Crystal, Symmetry, System, Method, Remark, Result, experiment
Rh4Sb3AsSe4, "R3, rhombohedral", -, optB86b-vdW, doubtful: it includes the strain energy of another functional's geometry, formation enthalpy -0.54 eV atom⁻¹, -
MgO, "Fm-3m, cubic", +1% strain applied along the [001] axis, PBEsol, -, cell volume per atom 9.4 Å³/atom, "unstrained MgO (Fm-3m): volume 9.35 Å³/atom (300 K, diffraction)"
CuAuSn, "I4/mmm, tetragonal", -, HSE06, without LO-TO splitting, highest phonon wavenumber at q = 0 (without LO–TO splitting) 173 cm^-1, -
InVO4, "Cmcm, orthorhombic", -, PBEsol, -, bulk modulus B0 82 GPa, bulk modulus 69 GPa (CrVO4-type)